DFT results

YPd6Cd5 (P2/m) by r2SCAN → net magnetic moment 0.00 μB per atom
zinc blende MgSe, As(Mg) by r²SCAN+rVV10, against HSE06's band edges → defect's donor level, below the conduction-band bottom 1.47 eV, defect's acceptor level, above the valence-band top 2.81 eV, defect's deepest level, from the nearer band edge 1.47 eV
Ni4CoLa (No. 65) by r2SCAN → formation energy -0.17 eV per atom [experiment: Ni4CoLa (CaCu5 type, P6/mmm): formation enthalpy = -147.3 kJ/mol (298 K)]
ThRhSn (P-62m) by LDA → bulk modulus 142 GPa
Sr4NiZn3 (Pmm2) by PBEsol → volume 28.6 Å³ per atom
In23Se28 (No. 8), (20-3) slab by r²SCAN+rVV10 → surface energy 0.43 J/m²
GaHg2CuSe4 (No. 121) by HSE06+D3 → formation energy -0.42 eV per atom
orthorhombic LaGaO3 (Pnma) by r2SCAN → volume 11.9 Å³ per atom [experiment: volume = 11.78 Å³/atom (diffraction)]
La2InN (Cmcm) by r2SCAN → volume 24.4 Å³ per atom
Zr3ZnC (Cmcm) by r2SCAN → net magnetic moment 0.00 μB per atom
ReO2F3 (No. 64), (010) slab by r²SCAN+rVV10 → surface energy 0.11 J/m²
Zr4YN4 (No. 87) by r2SCAN → shear modulus 126 GPa, Young's modulus 313 GPa
ZrY2O5 (No. 62) by HSEsol → volume 11.4 Å³ per atom
CdAs2 (No. 98), (110) slab by r²SCAN+rVV10 (remark: about 0.7 eV more on a face of like energy) → semilocal electron affinity 3.81 eV, semilocal ionisation energy 4.42 eV
Cu12As4S13 tennantite by r²SCAN+rVV10 (remark: the magnetic order is undecided) → net magnetic moment 0.06 μB per atom
GaCoFe14 (No. 65) by r2SCAN → net magnetic moment 2.40 μB per atom